DFT results

Within DFT-r2SCAN, TiCo$_{4}$Ga [F-43m, No. 216] (at the lattice parameters of LuCo$_{4}$Ga) (remark: doubtful; without LO-TO splitting) is found to have a highest Γ-point phonon frequency of 326 1/cm. rock salt NaH was studied in PET-OMAD-S (machine-learned potential) (remark: without LO-TO splitting), where its highest Γ-point phonon frequency equals 481 1/cm. In the lab, it shows a highest zone-centre phonon of 500.3 cm⁻¹ (powder, zone-centre TO phonon). YCuOSe [P4/nmm] (at 5 GPa) was studied in Hartree-Fock (remark: without LO-TO splitting), where its highest Γ-point phonon frequency equals 560 1/cm. In$_{4}$AlN$_{2}$As$_{3}$ [R3m, No. 160] was studied in DFT-PBEsol (remark: without LO-TO splitting), where its highest Γ-point phonon frequency equals 677 1/cm. zinc blende ZnSe [F-43m, No. 216] (+2.25% [110] uniaxial strain) was studied in LDA+U (remark: without LO-TO splitting), where its highest Γ-point phonon frequency equals 219 1/cm. Measurements on unstrained ZnSe (zinc blende, F-43m) find a highest zone-centre phonon of 205 cm⁻¹ (powder, 300 K, Raman scattering). Within DFT-HSE06, YRh [P6$_{3}$/mmc, No. 194] (remark: without LO-TO splitting) is found to have a highest Γ-point phonon frequency of 193 1/cm. LaNi$_{2}$Si$_{2}$ [I4/mmm, No. 139] was studied in DFT-PBEsol (remark: without LO-TO splitting), where its highest Γ-point phonon frequency equals 342 1/cm. TaSe2 [R-3m] (-1.5% uniaxial strain along [11-20]) was studied in HSE06+D3(BJ) (remark: without LO-TO splitting), where its highest Γ-point phonon frequency equals 293 1/cm. Pd$_{3}$In [Pm-3m, No. 221] (+2% uniaxial deformation along [001], cell otherwise fixed) was studied in DFT-HSE06 (remark: without LO-TO splitting), where its highest Γ-point phonon frequency equals 185 1/cm. MgCd$_{4}$O$_{5}$ [I4/m, No. 87] was studied in SevenNet-0 (machine-learned potential) (remark: without LO-TO splitting), where its highest Γ-point phonon frequency equals 405 1/cm. Within DFT-r2SCAN, L12 MnNi$_{3}$ [Pm-3m, No. 221] (+2% [001] uniaxial strain) (remark: without LO-TO splitting) is found to have a highest Γ-point phonon frequency of 298 1/cm. Within DFT-r2SCAN, SrAl$_{2}$TiO$_{6}$ [R-3, No. 148] (remark: without LO-TO splitting) is found to have a highest Γ-point phonon frequency of 679 1/cm. Within DFT-PBEsol, NaScAg$_{2}$Cl$_{6}$ [R3, No. 146] (remark: without LO-TO splitting) is found to have a highest Γ-point phonon frequency of 283 1/cm. Within DFT-HSE06, NbRu$_{2}$Al [Fm-3m, No. 225] (+1.6% uniaxial deformation along [001], cell otherwise fixed) (remark: without LO-TO splitting) is found to have a highest Γ-point phonon frequency of 306 1/cm. La4O [Pm-3m] was studied in PET-OMAD-S (machine-learned potential) (remark: without LO-TO splitting), where its highest Γ-point phonon frequency equals 265 1/cm. ReFePt [P3m1, No. 156] was studied in DFT-HSE06 (remark: not the ground state; doubtful; without LO-TO splitting), where its highest Γ-point phonon frequency equals 276 1/cm. Ag3PSe4 [P-43m] was studied in AM05 (remark: without LO-TO splitting), where its highest Γ-point phonon frequency equals 348 1/cm. Cd$_{4}$SSe$_{2}$Te [R3m, No. 160] was studied in DFT-r2SCAN (remark: without LO-TO splitting), where its highest Γ-point phonon frequency equals 272 1/cm. Within DFT-r2SCAN, TlPN$_{2}$ [Fd-3m, No. 227] (remark: without LO-TO splitting) is found to have a highest Γ-point phonon frequency of 1275 1/cm. NbIr [P4/mmm] (-0.8% biaxial strain in the (110) plane) was studied in DFT-HSE06 (remark: without LO-TO splitting), where its highest Γ-point phonon frequency equals 215 1/cm. KLiSnS$_{2}$ [C2/m, No. 12] (at 2 GPa) was studied in PET-MAD-S 1.6+D3(BJ) (machine-learned potential) (remark: without LO-TO splitting), where its highest Γ-point phonon frequency equals 490 1/cm. Within DFT-r2SCAN, In$_{2}$Ga$_{5}$As$_{7}$ [I-4m2, No. 119] (remark: without LO-TO splitting) is found to have a highest Γ-point phonon frequency of 272 1/cm. AgSiSb [R3m, No. 160] was studied in PET-OMat-S (machine-learned potential) (remark: without LO-TO splitting), where its highest Γ-point phonon frequency equals 394 1/cm. Ba$_{2}$MgO$_{2}$Cl$_{2}$ [C2/m, No. 12] was studied in DFT-r2SCAN (remark: without LO-TO splitting), where its highest Γ-point phonon frequency equals 669 1/cm.